First-principles data

1. monoclinic KRbLaYTe<sub>4</sub> (space group P2/m, monoclinic), -0.8% equibiaxial strain in (001): DFT (PBEsol) volume per atom 36.7 Å³/atom
2. tetragonal SrHgIn<sub>2</sub>Ge (space group I4mm, tetragonal), -2.4% equibiaxial strain in (110): mBEEF volume per atom 26.0 Å³/atom
3. monoclinic Mg<sub>3</sub>Cd<sub>3</sub>HfO<sub>8</sub> (space group C2/m, monoclinic): optB88-vdW volume per atom 12.6 Å³/atom
4. rhombohedral Cd<sub>4</sub>BeSeTe<sub>4</sub> (space group R3m, rhombohedral): PET-OMat-S (machine-learned potential) volume per atom 32.2 Å³/atom
5. L12 Mn<sub>3</sub>Ge (space group Pm-3m, cubic): CHGNet 0.3.0 (machine-learned potential) volume per atom 12.2 Å³/atom
6. TiTa2AlC2 (space group P63/mmc): DFT (PBEsol) volume per atom 12.7 Å³/atom
7. tetragonal LaPdBi<sub>2</sub> (space group P4/nmm, tetragonal): r2SCAN meta-GGA volume per atom 27.6 Å³/atom
8. CaMgTl2Br6 (space group R-3): r2SCAN meta-GGA volume per atom 32.0 Å³/atom
9. monoclinic Al<sub>3</sub>Bi<sub>2</sub>SbO<sub>6</sub> (space group C2/m, monoclinic): DFT-LDA volume per atom 13.1 Å³/atom
10. monoclinic MoTeSe (space group Cm, monoclinic): rVV10 volume per atom 24.1 Å³/atom
11. cubic VPtAl (space group F-43m, cubic): PET-OMat-S (machine-learned potential) volume per atom 16.9 Å³/atom
12. GaBr2I (space group P-1), at 4 GPa: PET-MAD-S 1.6+D3(BJ) (machine-learned potential) volume per atom 28.4 Å³/atom
13. hexagonal MgNiP (space group P-6m2, hexagonal): DFT-LDA volume per atom 14.2 Å³/atom
14. tetragonal Ti<sub>3</sub>Ni (space group P4/mmm, tetragonal): OFR2 volume per atom 14.9 Å³/atom
15. monoclinic AlGaSb<sub>2</sub>O<sub>8</sub> (space group P2, monoclinic), +0.5% equibiaxial strain in (001): DFT (PBEsol) volume per atom 10.4 Å³/atom
16. tetragonal CaMgGa<sub>3</sub> (space group I-4m2, tetragonal): r²SCAN+SOC volume per atom 20.6 Å³/atom
17. monoclinic Ni<sub>2</sub>Cu<sub>3</sub>Al<sub>2</sub> (space group C2/m, monoclinic): DFT (PBEsol) volume per atom 11.6 Å³/atom
18. Cu2AlTlSe4 (space group I-4): DFT (PBEsol) volume per atom 23.1 Å³/atom
19. monoclinic Sr<sub>2</sub>KTl<sub>3</sub>O<sub>4</sub> (space group Cm, monoclinic): MACE-MPA-0+D3(BJ) (machine-learned potential) volume per atom 21.1 Å³/atom
20. MgCdHg2Se4 (space group I-42m), +0.8% uniaxial strain along [100]: PET-OMAD-S+D3(BJ) (machine-learned potential) volume per atom 27.0 Å³/atom
21. InSb (indium(III) antimonide): DFT-LDA volume per atom 33.5 Å³/atom; vs observed: volume 33.85 Å³/atom (diffraction)
22. monoclinic CaAl<sub>2</sub>O<sub>4</sub> (monocalcium aluminate) (space group P2<sub>1</sub>/m, monoclinic), -0.8% equibiaxial strain in (001): DFT (PBEsol) volume per atom 10.2 Å³/atom; vs observed: unstrained CaAl2O4 (P21/c): volume 12.76 Å³/atom (diffraction)
23. monoclinic NiPtCu<sub>2</sub> (space group C2/m, monoclinic): HSE06 hybrid DFT (remark: doubtful) volume per atom 12.9 Å³/atom
24. Fe6SnPb5 (space group Imm2): r2SCAN meta-GGA volume per atom 20.2 Å³/atom